Computed values

Q: What does HISS give for Al6SbAsTe4 (space group C2/m)?
A: The calculated band gap is 0.00 eV.

Q: What does HSE06+D3 give for SbF3 (space group Ama2, No. 40) (under 1 GPa pressure)?
A: The calculated band gap is 5.63 eV.
When SbF3 (Ama2) at ambient pressure is measured, the optical gap is 4.3 eV (UV-vis-NIR absorption edge).

Task: estimate the DFT-PBEsol result for the sodium strontium thallium chloride NaSrTlCl6 (space group P312, No. 149).
Answer: calculated band gap 2.18 eV

Q: What does mBEEF give for Cd6S5Se (space group P31m, No. 157)?
A: The calculated band gap is 1.81 eV.

Task: estimate the hybrid DFT (HSE06) result for Ba3Rh6Zn2Cd (space group C2/m).
Answer: calculated band gap 0.00 eV

Task: estimate the DFT-PBEsol result for the zinc arsenide ZnAs (space group Pbca, No. 61).
Answer: calculated band gap 0.32 eV
When it is measured, the band gap is 0.9 eV (diffuse reflectance).

Q: What does hybrid DFT (HSE06) give for W2Ta intermetallic (space group Cmmm, No. 65)?
A: The calculated band gap is 0.00 eV.

Task: estimate the OFR2 result for the strontium zinc aluminum silicide SrZn2AlSi (space group I4mm, No. 107).
Answer: calculated band gap 0.00 eV

Q: What does HSE03 give for the hafnium niobium molybdenum carbide HfNbMo2C4 (space group Cmmm, No. 65)?
A: The calculated band gap is 0.00 eV.

Task: estimate the DSH result for the barium hafnium vanadium oxide BaHfV2O8 (space group P-3m1, No. 164).
Answer: calculated band gap 6.38 eV

Q: What does hybrid DFT (HSE06) give for the barium silicide BaSi2 (space group C2/m, No. 12)?
A: The calculated band gap is 0.00 eV.
Experiment gives BaSi2 (orthorhombic, BaSi2 type, Pnma) a band gap of 1.3 eV (300 K, indirect; one of two listed values).

Task: estimate the hybrid DFT (HSE06) result for Ba2LiAuO4 (space group P4/mmm).
Answer: calculated band gap 2.49 eV

Task: estimate the DSH result for CsRbLi2Zn2O4 (space group C222, No. 21) (uniaxial [001] strain of +2%).
Answer: calculated band gap 5.65 eV

Q: What does DFT (r2SCAN) give for the barium phosphide BaP3 (space group C2/m, No. 12) ((100) in-plane biaxial strain of +3%)?
A: The calculated band gap is 0.78 eV.

Task: estimate the hybrid DFT (HSE06) result for Cu4Zn3Al intermetallic (space group I4/mmm, No. 139).
Answer: calculated band gap 0.00 eV

Task: estimate the DFT-PBEsol result for ordered Mg0.5Zn0.5Se (space group R3m, No. 160) ((0001) in-plane biaxial strain of -2.4%).
Answer: calculated band gap 1.61 eV

Task: estimate the HISS result for Al6P2As3Sb (space group Pmm2, No. 25).
Answer: calculated band gap 1.52 eV

Q: What does PBEsol+U give for ZnCd3STe3 (space group R3m, No. 160)?
A: The calculated band gap is 0.31 eV.

Q: What does DFT (r2SCAN) give for CdZnO2 (space group I-42d)?
A: The calculated band gap is 0.35 eV.

Task: estimate the DFT (LDA) result for antimonselite (Sb2Se3).
Answer: calculated band gap 0.74 eV
When Sb2Se3 (Pnma) is measured, the band gap is 1.2 eV (orthorhombic, 0 K, approximate).

Task: estimate the hybrid DFT (HSE06) result for Mo2TiS3Se3 (space group R3, No. 146).
Answer: calculated band gap 0.00 eV

Task: estimate the AK13 result for Al3BSb2As2 (space group Amm2, No. 38).
Answer: calculated band gap 0.16 eV

Q: What does DFT-PBEsol give for CoPdAs (space group F-43m) (on the lattice of RuPdAs)?
A: The calculated band gap is 0.00 eV.

Q: What does WC give for wurtzite BP (space group P63mc, No. 186) ((11-20) in-plane biaxial strain of +2.25%)?
A: The calculated band gap is 1.01 eV.
When unstrained BP (F-43m) is measured, the band gap is 2.0 eV (298 K).

Task: estimate the DFT-PBEsol result for LaY2NC2 (space group P-3m1, No. 164) ((0001) in-plane biaxial strain of -2%).
Answer: calculated band gap 0.00 eV

Q: What does HSE06+D3 give for Zr3S2Se4 (space group R3, No. 146) (under 0.5 GPa pressure)?
A: The calculated band gap is 1.19 eV.

Task: estimate the evGW0@PBEsol result for the rubidium yttrium bismuth telluride Rb2YBiTe4 (space group P2/m, No. 10).
Answer: calculated band gap 2.37 eV

Q: What does PBEsol+DMFT give for the palladium nickel fluoride PdNiF6 (space group R-3, No. 148)?
A: The calculated band gap is 2.95 eV.

Task: estimate the hybrid DFT (HSE06) result for ordered Ba0.5Ca0.5Se (space group P63/mmc, No. 194) (using the BaCaS2 cell parameters).
Answer: calculated band gap 2.35 eV

Task: estimate the HSE06+D3(BJ) result for W2TiS5Te (space group Cm, No. 8).
Answer: calculated band gap 0.62 eV

Q: What does OFR2 give for Ba2MgTeO6 (space group C2/m, No. 12) (using the Sr2MgTeO6 cell parameters)?
A: The calculated band gap is 2.73 eV.

Task: estimate the DD-r²SCANH result for NaRbSeO4 (space group I-4, No. 82).
Answer: calculated band gap 9.07 eV